Computed values

Formula	Space group	Case	Functional	Remark	Calculated VBM–CBM gap [eV]	measured
Ta₃CN₂	Amm2, #38	(010) facet, d_slab = 9.2 Å	LDA	-	0.00	-
orthorhombic barium chloride	-	-	LAK	-	5.67	-
NiCu₂	Fm-3m, #225	-	LDA	-	0.00	-
chalcopyrite AgInSe2	I-42d	(110) surface, 6.6 Å film	PBE+D3(BJ)	-	1.34	bulk AgInSe2 (chalcopyrite, I-42d): band gap = 1.2 eV (direct)
α-PbO2-type tin dioxide	Pbcn, #60	-	GLLB-SC	-	3.42	SnO2 (Pbcn): band gap = 3.74 eV (film, optical transmission)
Sn₂GeSiO₈	I-4, #82	-	HSE06@PBE	-	3.39	-
HfRu	-	(110)-oriented slab, approx. thickness 11 Å, Li instead of the outermost Hf	PBE	-	0.00	-
Ge₅Si₂C	P3m1, #156	(11-20) facet, d_slab = 9.4 Å	PBEsol	doubtful: the gap is so narrow that the bands may be crossed or inverted	0.14	-
Sc₂TiSiO₇	Cm, #8	(010) facet, d_slab = 8.7 Å	HSE06	-	5.65	-
Cd₃F₂Cl₄	I4/mmm, #139	-	HSE06@PBE	-	3.81	-
Hf₃CoRu₂B₃	Amm2, #38	-	PBEsol	-	0.00	-
SiGe	P3m1, #156	-	MS2	-	0.75	Si0.5Ge0.5 (alloy, amorphous): optical gap = 1.43 eV (film, hydrogenated a-Si,Ge:H, about 50 at.% Ge, magnetron sputtered, Tauc plot)
VSnO4	Cmmm	-	r2SCAN	-	0.60	-
L10 NiFe	P4/mmm, #123	(101) facet, d_slab = 12.4 Å	PBE	-	0.00	-
silicon nitride	-	(0001)-oriented slab, approx. thickness 7 Å, As instead of the outermost N	HSE06@PBE	-	1.95	-
niobium diselenide	P6₃/mmc, #194	two-dimensional (2D) nanosheet, 3L	LDA	-	0.00	bulk NbSe2 (P63/mmc): band gap = 0 eV (a metal, no gap)
LaYI₆	R3, #146	-	PBE+D3(BJ)	-	2.72	-
MgZnTe₂	P3m1, #156	-	TPSS	-	1.50	-
WC-type niobium nitride	-	(11-20) facet, d_slab = 5.9 Å	PBEsol	-	0.00	bulk NbN (δ, cubic, Fm-3m): band gap = 0 eV (a metal, no gap)
SbNbCl8	P2	-	r2SCAN+rVV10	-	1.61	-
TeMoO₆	P4/mmm, #123	-	HSE06@PBE	-	2.07	-
Sc₂Pb	P6₃/mmc, #194	(10-10) facet, d_slab = 4.4 Å	LDA	-	0.00	-
indium arsenide	-	(110)-oriented slab, approx. thickness 13 Å, Sb instead of the outermost As	PBE	-	0.27	-
CoCuAl₂	P4/mmm, #123	(110) facet, d_slab = 6.1 Å	vdW-DF-cx	-	0.00	-
hafnium silicate	Cmmm, #65	(010) facet, d_slab = 6.6 Å	rSCAN	-	2.68	bulk HfSiO4 (amorphous): band gap = 6.0 eV
Si₂CN₄	Aea2, #41	(100) facet, d_slab = 8.3 Å	optB88-vdW	-	3.57	-
L12 Ni3Fe	Pm-3m	(111) surface, 8.0 Å film	WC	-	0.00	-
Al₂Cu	C2/m, #12	(001) facet, d_slab = 18.0 Å	PBE	-	0.00	bulk Al2Cu (Al2Cu type, I4/mcm): band gap = 0 eV (a metal, no gap)
calcium metavanadate	C2/m, #12	(110) facet, d_slab = 10.3 Å	PBEsol	-	2.56	-
MnFeCo2	Immm	(010) surface, 4.1 Å film	PBEsol	-	0.00	-
monoclinic gallium(III) selenide	-	(010) facet, d_slab = 11.7 Å	PBE0@PBE	-	2.90	bulk Ga2Se3 (β, Cc): band gap = 2.04 eV (77 K, indirect, electroabsorption)
Ni2In-type MnCoGe	-	(11-20) facet, d_slab = 4.1 Å	PBE	-	0.00	-